Computed values

compound & space group & case & functional & remark & result & experiment \\
\hline
Ca$_{2}$F$_{6}$Mg$_{2}$O & Pmmn & (001) biaxial strain, ε = +1% & DFT (PBEsol) & - & atomic volume 13 Å^3/atom & - \\
MoO$_{6}$Tl$_{2}$ & P$\bar{3}$1m & - & DFT (PBEsol) & - & E$_{form}$ -1.2 eV atom⁻¹ & - \\
Bi$_{2}$Cs$_{3}$ & C2/c & - & DFT (PBE) & - & density of electronic states g(E) within roughly 0.2 eV on either side of the Fermi level 1.235 states/eV per atom & - \\
ReSSe & P$\bar{6}$m2 & at the lattice parameters of WSSe & PBE+D3(BJ) & - & mean nearest-neighbour distance 2.467 angstrom; average nearest-neighbor distance at the 6-coordinate Re site 2.467 angstrom & - \\
AgAlTe2 & P-3m1 & - & DFT (PBEsol) & - & lowest optical phonon frequency at Γ (imaginary shown as negative) 56.58 cm^-1 & - \\
AlGa$_{2}$InO$_{6}$ & Cm & - & DFT (PBE) & - & orientationally averaged effective hole mass (harmonic average) 3.008 m₀ & - \\
Na$_{4}$O$_{5}$Te & P$\bar{1}$ & - & HSE06@PBE & - & calculated bandgap 3.8 eV & - \\
Bi$_{4}$Se$_{3}$Te$_{3}$ & Pm & (001) biaxial strain, ε = +1.5% & HSE06 hybrid DFT & - & calculated direct band gap 1.115 eV & - \\
Gd3Ag2As3 & P63/mmc & - & PBE+U & - & atomic volume 23 Å^3/atom & - \\
MnTe (manganese telluride) & P6$_{3}$/mmc & (0001) biaxial strain, ε = +1.2% & DFT (PBEsol) & doubtful & density of electronic states g(E) within roughly 0.2 eV on either side of the Fermi level 0.401 states/eV per atom & - \\
paraelectric lithium niobate & R$\bar{3}$c & - & rSCAN & - & calculated bandgap 3.0 eV & LiNbO3 (R3c): band gap 4.0 eV (approximate value) \\
LaNaO$_{4}$V & I4mm & - & DFT (PBE) & - & atomic volume 13 Å^3/atom & - \\
Al$_{2}$LaLuO$_{6}$ & I$\bar{4}$2m & uniaxial [001] strain of +3.6%, laterally clamped & DFT (PBE) & - & mean nearest-neighbour distance 2.034 angstrom; minimum distance from Al to its nearest neighbors 1.926 angstrom; longest center-to-vertex distance in the Al coordination polyhedron 1.959 angstrom & - \\
WMo & Pmm2 & -2.4% uniaxial strain along [010] & rev-vdW-DF2 & - & calculated bandgap 0.0 eV & - \\
ferroelectric lithium tantalate & - & (0001) biaxial strain, ε = +0.75% & DFT (PBEsol) & - & calculated bandgap 3.7 eV & unstrained LiTaO3 (R3c): band gap 4.53 eV (powder, diffuse reflectance) \\
Sr3CuFe2O6 & P4/mmm & +1.6% biaxial strain in the (001) plane & r2SCAN meta-GGA & - & density of electronic states g(E) within roughly 0.4 eV on either side of the Fermi level 0.183 states/eV per atom; spin polarization near E$_{F}$ -34.76 %; largest on-site spin moment 3.207 μ_B & - \\
CdS$_{2}$Zn & P$\bar{6}$m2 & initially P$\bar{6}$m2 & DFT (PBE) & - & calculated direct band gap 0.913 eV & - \\
WMoTe4 & P-3m1 & +1.6% biaxial strain in the (0001) plane, other dimensions held & DFT (PBEsol) & - & orientationally averaged effective hole mass (harmonic average) 1.234 m₀ & - \\
Mg2HgZnTe4 & Cm & - & DFT (PBEsol) & - & E$_{form}$ -0.5 eV atom⁻¹ & - \\
hcp Co & P63/mmc & +3.6% biaxial strain in the (0001) plane & DFT (PBEsol) & - & magnetic moment 1.6 μ_B/atom & unstrained Co (P63/mmc): saturation moment per atom 1.7 μB (0 K) \\
AlBNP & R3m & - & PBE+D3(BJ) & - & atomic volume 11 Å^3/atom & - \\
MoS$_{2}$Se$_{2}$W & P$\bar{6}$m2 & (0001) biaxial strain, ε = -1.5% & PET-OMat-S+D3(BJ) (machine-learned potential) & - & lowest optical phonon frequency at Γ (imaginary shown as negative) 27.51 cm^-1 & - \\
HfTiS4 & I-4m2 & +1.5% biaxial strain in the (100) plane & r2SCAN meta-GGA & - & E$_{strained}$ − E$_{unstrained}$ 3.412 meV/atom; average in-plane stress (tensile positive) 1.760 GPa & - \\
BiFe2AlO6 & R3 & -0.8% biaxial strain in the (0001) plane & DFT (PBE) & - & atomic volume 11 Å^3/atom & - \\
SrCaAsI & Pmm2 & - & HSE03 & - & calculated direct band gap 1.532 eV & - \\
tetragonal perovskite barium titanate & - & under uniaxial strain of +1% in the [001] direction & DFT (PBE) & - & E$_{strained}$ − E$_{unstrained}$ 0.132 meV/atom; stress along the uniaxial loading direction (positive for tension) 0.542 GPa & - \\
BrCl$_{3}$Mg$_{2}$ & P$\bar{6}$m2 & - & DFT (PBEsol) & - & cell parameter a 4.316 angstrom; lattice parameter c 9.817 angstrom; crystallographic density D$_{x}$ 2.462 g/cm³; mean nearest-neighbour distance 2.440 angstrom & - \\
BiLi$_{2}$NbO$_{6}$ & R$\bar{3}$ & - & DFT (PBE) & - & conduction-band effective mass 0.96 m₀ & - \\
AlMn$_{2}$Zn & P4/mmm & +1.5% shear, axes [110] and [001] & DFT (PBEsol) & - & density of electronic states g(E) within roughly 0.2 eV on either side of the Fermi level 0.691 states/eV per atom; average Fermi velocity 3.746 10⁵ m/s; spin polarization near E$_{F}$ -46.40 %; largest on-site spin moment 2.448 μ_B; E$_{strained}$ − E$_{unstrained}$ 1.134 meV/atom; σ$_{shear}$ 1.916 GPa & - \\
SnSe$_{2}$ (tin diselenide) & - & atomically thin sheet, +1% in-plane biaxial strain & HSE06@PBE & - & calculated direct band gap 1.738 eV & - \\
SiO$_{2}$ (silica) & P6$_{2}$22 & under uniaxial strain of -1% in the [0001] direction & HSE06@PBE & - & calculated bandgap 7.5 eV & unstrained SiO2 (quartz, P3121): band gap 9.0 eV (approximate) \\
MoS$_{4}$Zr & P$\bar{6}$m2 & (0001) biaxial strain, ε = -0.8% & DFT-LDA & - & E$_{strained}$ − E$_{unstrained}$ 2.014 meV/atom; average in-plane stress (tensile positive) -2.001 GPa & - \\